Calculated properties

[PBEsol] orthorhombic BaSrZr2O6 (Amm2), on the lattice of BaSrTi2O6: low-frequency dielectric constant = 37
[PBEsol] 4H-BaRuO3 (P63/mmc): mean atomic volume = 13 Å³ per atom; vs measured: BaRuO3 (R-3m): volume = 13.78 Å³/atom (diffraction)
[MACE-MPA-0 (machine-learned potential)] Nb3MoRu5Co3 (Pmm2): min. optical phonon freq. at Γ (imag. as negative) = 39.98 cm^-1
[SevenNet-0 (machine-learned potential)] K2VCS (P-6m2): min. optical phonon freq. at Γ (imag. as negative) = -54.83 cm^-1